Calculated properties

SevenNet-l3i5 (machine-learned potential) predicts that SnRbF3 in Pm-3m has a Voigt–Reuss–Hill shear modulus of 16.86 GPa, a polycrystalline Young's modulus (Hill) of 44.82 GPa, a C11 of 86.25 GPa, a C12 of 22.60 GPa, a C44 of 10.70 GPa and a Hill-averaged Poisson ratio of 0.330.
HSE06@PBE predicts that wurtzite LiF has a calculated band gap E_g of 9.68 eV. In the lab, LiF (rock-salt, Fm-3m) shows a band gap of 14.0 eV (approximate).
PET-MAD-S 1.6 (machine-learned potential) predicts that Pb5STe4 in I4/mmm has a mean atomic volume of 33.5 Å^3/atom.
MS2 predicts that LuYLa2O6 in Pm (lattice parameters set to La2YScO6 values) (remark: doubtful) has a hole eff. mass (directional harmonic avg.) of 2.324 m_e.
r²SCAN gives Na3As-type Li3P a mean atomic volume of 14.6 Å^3/atom. In the lab, Li3P (P63/mmc) shows a volume of 14.63 Å³/atom (167 K, diffraction).
HSE predicts that Na6PBi in P-6m2 has a calculated minimum direct band gap of 0.276 eV.
GGA-PBEsol gives Co12Hf2P7 in P-6 (FM) a mean atomic volume of 11.1 Å^3/atom.
GGA-PBEsol gives NbTaAsP in Imm2 ((010) biaxial strain, ε_∥ = +3%, ε_⊥ = 0) (remark: doubtful) a DOS within ~0.2 eV of E_F of 0.173 states/eV per atom.
r²SCAN+D3(BJ) gives InGa3N3As in P3m1 a calculated band gap E_g of 0.00 eV.
HSE06@PBE gives AgNaBr2 in P4/mmm (lattice parameters set to NaAgCl2 values) a calculated band gap E_g of 2.19 eV.
MACE-MPA-0 (machine-learned potential) predicts that Nb2TiCN2 in I4mm has a lowest optical phonon frequency at Γ (imaginary shown as negative) of 108.7 cm^-1.
LDA predicts that δ2-MoN (remark: doubtful) has an average Fermi velocity of 3.769 10⁵ m/s.
GGA-PBEsol gives NbHf2N3 in P-3m1 a formation energy of -1.74 eV/atom.
r²SCAN gives NbBiCa2O6 in Amm2 (remark: doubtful) a hole eff. mass (directional harmonic avg.) of 1.666 m_e.
GGA-PBE predicts that Rb3CsH2Br2 in I4/mmm has a calculated minimum direct band gap of 3.005 eV.
GGA-PBEsol predicts that Cu7Ir in P4/mmm (uniaxial strain ∥ [110]: +0.75%) has an average transverse strain of -0.273 %.
LDA gives cubic VN a mean atomic volume of 8.3 Å^3/atom. When VN (Fm-3m) is measured, the volume is 8.82 Å³/atom (293 K, diffraction).
HSE06@PBE predicts that NiAs-type BaO in P6_3/mmc (uniaxial strain ∥ [1-100]: -0.8%) has a calculated minimum direct band gap of 3.963 eV. In the lab, unstrained BaO (NaCl type, Fm-3m) shows a smallest direct gap of 3.98 eV (single crystal, 2 K, direct gap at X point).
MACE-MPA-0 (machine-learned potential) predicts that Ca2MgPbGe2 in P-4m2 (+1.2% biaxial strain in the (110) plane) has a mean atomic volume of 28.6 Å^3/atom.
GGA-PBEsol gives AlIn2NAs2 in Imm2 ([001]–[010] shear strain: +3.6%) a DOS within ~0.2 eV of E_F of 0.094 states/eV per atom, an E_strain of 3.255 meV/atom and a shear stress of 1.369 GPa.
r²SCAN gives Ta2AsP in P-6m2 a DOS within ~0.2 eV of E_F of 0.142 states/eV per atom.
r²SCAN+D3(BJ) gives SnS2 in Imma a calculated band gap E_g of 0.00 eV. Measurements on SnS2 (P-3m1) find a band gap of 2.28 eV (single crystal, XPS and inverse photoemission).
WC predicts that LiBiO2 in R-3m has a calculated band gap E_g of 1.11 eV.
GGA-PBEsol predicts that CoNiCu2 in R-3m has a calculated band gap E_g of 0.00 eV.
PET-MAD-S 1.6 (machine-learned potential) predicts that Cu2Sr2SiGe in Pmm2 (under biaxial strain of -1% in the (001) plane) has a mean atomic volume of 22.8 Å^3/atom.
GGA-PBE predicts that In3Sc4N7 in C2/m (uniaxial strain ∥ [010]: -2%) (remark: without LO-TO splitting) has a highest-frequency Γ mode without LO–TO splitting of 548 cm^-1.
PET-OMat-S (machine-learned potential) predicts that PbSi7C8 in P3m1 has a C44 of 118.0 GPa, a Hill-averaged Poisson ratio of 0.184, a longitudinal sound velocity v_l (polycrystalline) of 9.077 km s⁻¹, a transverse acoustic velocity v_T in polycrystalline form of 5.651 km s⁻¹ and a θ_D from the mean sound velocity of 824.5 K.
GGA-PBEsol predicts that AlAgPtRu in F-43m has a DOS within ~0.2 eV of E_F of 0.925 states/eV per atom, an average Fermi velocity of 3.341 10⁵ m/s, a Voigt–Reuss–Hill shear modulus of 55.79 GPa, a polycrystalline Young's modulus (Hill) of 153.6 GPa, a C11 of 240.3 GPa and a C12 of 189.6 GPa.
GGA-PBEsol predicts that Sn2Pb2S3Se in Pm has a formation energy of -0.50 eV/atom.
optB88-vdW predicts that antiperovskite TlTi3C has a formation energy of -0.50 eV/atom.
SevenNet-l3i5 (machine-learned potential) predicts that Ni4GeSi3 in Pm (under biaxial strain of -1.2% in the (010) plane) has a mean atomic volume of 12.4 Å^3/atom.
LDA gives GeSiO4 in I-4 ((001) biaxial strain, ε_∥ = +2.25%, ε_⊥ = 0) a calculated band gap E_g of 4.64 eV.